DFT results

Task: estimate the DFT (r2SCAN) result for InCd3AsSe2S in Pmm2.
Answer: formation energy -0.7 eV per atom

Q: What does HSE06+D3 give for Te4O9 in P-3?
A: The formation energy is -0.9 eV per atom.

Task: estimate the DFT (r2SCAN) result for CaTa2N4 in C2/m.
Answer: formation energy -1.3 eV per atom

Q: What does r²SCAN+U give for V2Cu5O8 in P-1?
A: The formation energy is -1.4 eV per atom.

Task: estimate the r²SCAN+U result for NiZnP2O7 in P21/c.
Answer: formation energy -2.2 eV per atom

Task: estimate the HSEsol result for BaCd2As2 in I4/mmm.
Answer: formation energy -0.7 eV per atom

Task: estimate the DFT (r2SCAN) result for LiAgGa2S4 in Pmn21.
Answer: formation energy -0.9 eV per atom

Task: estimate the rev-vdW-DF2 result for NaLa2BiSeS in P-3m1.
Answer: formation energy -1.6 eV per atom

Q: What does r²SCAN+rVV10 give for Li2CaYPd2PbBi in P-4m2?
A: The formation energy is -0.7 eV per atom.

Task: estimate the DFT (r2SCAN) result for Sn2Rh3Ge in P-62m.
Answer: formation energy -0.5 eV per atom

Task: estimate the hybrid DFT (HSE06) result for Al2ZnGeN4 in I-4.
Answer: formation energy -0.9 eV per atom

Task: estimate the DFT (r2SCAN) result for Al2FeCsF9 in C2/c.
Answer: formation energy -3.4 eV per atom

Task: estimate the DFT (r2SCAN) result for Re7Pt in P-6m2.
Answer: formation energy -0.1 eV per atom

Task: estimate the DFT (r2SCAN) result for G-type neodymium disilicate in P21/c.
Answer: formation energy -3.4 eV per atom

Q: What does r²SCAN+rVV10 give for SnCaNaCl5 in P1?
A: The formation energy is -2.0 eV per atom.

Task: estimate the DFT (r2SCAN) result for ZnIrZrCa7 in P4/nmm.
Answer: formation energy -0.2 eV per atom

Task: estimate the r²SCAN+rVV10 result for B3AsSe2 in R3m.
Answer: formation energy -0.1 eV per atom

Task: estimate the DFT (r2SCAN) result for YSi3O in P-3m1.
Answer: formation energy -1.4 eV per atom

Task: estimate the DFT (r2SCAN) result for Al2Y6N in Fm-3m.
Answer: formation energy -0.6 eV per atom

Task: estimate the DFT (r2SCAN) result for MgCs2Cl4 in Pnma.
Answer: formation energy -2.3 eV per atom

Q: What does hybrid DFT (HSE06) give for chalcopyrite ZnSiSb2?
A: The formation energy is 0.0 eV per atom.

Task: estimate the DFT (r2SCAN) result for Pt3CaO6 in Cmmm.
Answer: formation energy -1.2 eV per atom

Task: estimate the r²SCANh result for GaMnCsF7 in C2.
Answer: formation energy -3.0 eV per atom

Q: What does r²SCAN+U give for CaCr3O4 in Pm-3n?
A: The formation energy is -2.3 eV per atom.

Task: estimate the DFT (r2SCAN) result for lithium permanganate (LiMnO4) in Cmcm.
Answer: formation energy -1.5 eV per atom

Q: What does r²SCAN+D4 give for W2Si3As3SeS3 in P-6?
A: The formation energy is -0.5 eV per atom.

Task: estimate the r²SCAN+rVV10 result for GaBeAsTe in Pna21.
Answer: formation energy -0.4 eV per atom

Q: What does r²SCANh give for cubic perovskite strontium hafnate?
A: The formation energy is -3.6 eV per atom.
Measurements on SrHfO3 (Pnma) find a formation enthalpy of -1784 kJ/mol, or -3.697 eV/atom (298 K, Kubaschewski's thermochemical tables).

Task: estimate the DFT (r2SCAN) result for Ba6Hf5TiO18 in C2/m.
Answer: formation energy -3.6 eV per atom

Task: estimate the DFT (r2SCAN) result for Ti3Ca2O8 in C2/m.
Answer: formation energy -3.4 eV per atom

Task: estimate the r²SCAN+rVV10 result for SnS in Ama2.
Answer: formation energy -0.5 eV per atom
Experimentally, SnS (Pnma) has a formation enthalpy of -100 kJ/mol (298 K).

Task: estimate the r²SCAN0 result for Cs4Al2O6 in C2.
Answer: formation energy -2.2 eV per atom